We ran r2SCAN on ReYSi (Pnma, No. 62) and found that its total magnetic moment per atom is 0.00 Bohr magnetons per atom.
When Cr2FeBr6 (Pnnm, No. 58) is calculated with r2SCAN+U+rVV10, the heat of formation is -0.88 eV per atom.
When VCsCl6 (C2/c, No. 15) is calculated with PBE, the calculated band gap is 0.97 eV.
When ScHSe (P-6m2, No. 187) is calculated with HSE06, the calculated band gap is 1.48 eV.
When Ir2UCa (R-3m, No. 166) is calculated with PBE, the maximum on-site magnetic moment is 0.56 μ_B, the magnetic polarization J is 0.07 T, the absolute spin polarisation at the Fermi level is 42 % and the ferromagnetic stabilization energy relative to the lowest competing magnetic order is 1 meV per magnetic atom.
When AlCuK2P2 (Ibam, No. 72) is calculated with r2SCAN, the heat of formation is -0.56 eV per atom.
We ran PBEsol, at 300 K with vibrations on rhabdophane-type lanthanum orthophosphate and found that its atomic volume at 300 K with phonon contributions (PBEsol) is 16.16 A^3/atom. Experimentally, LaPO4 (P21/c) has a volume of 12.66 Å³/atom (diffraction).
We ran r2SCAN+rVV10 on PaCCl (P213) and found that its ρ is 7.85 g/cm³, its decomposition energy ΔE_d (compound minus competing phases) is 367 meV atom⁻¹ and its cohesive energy of the solid is 6.29 eV per atom.
We ran PBE on TaRbN2 (I-42d, No. 122) and found that its ρ is 6.05 g/cm³ and its cohesive energy of the solid is 5.77 eV per atom.
When FeCo3LiS5 (P1, No. 1) is calculated with r2SCANh, the heat of formation is -0.83 eV per atom.
We ran r2SCAN on MnP (manganese monophosphide) (Fm-3m, No. 225) and found that its average volume per atom is 15.6 A^3/atom. Experimentally, MnP (Pnma) has a volume of 12.34 Å³/atom (diffraction).
We ran rev-vdW-DF2 on YThTeBr5 (Pm) and found that its heat of formation is -1.66 eV per atom.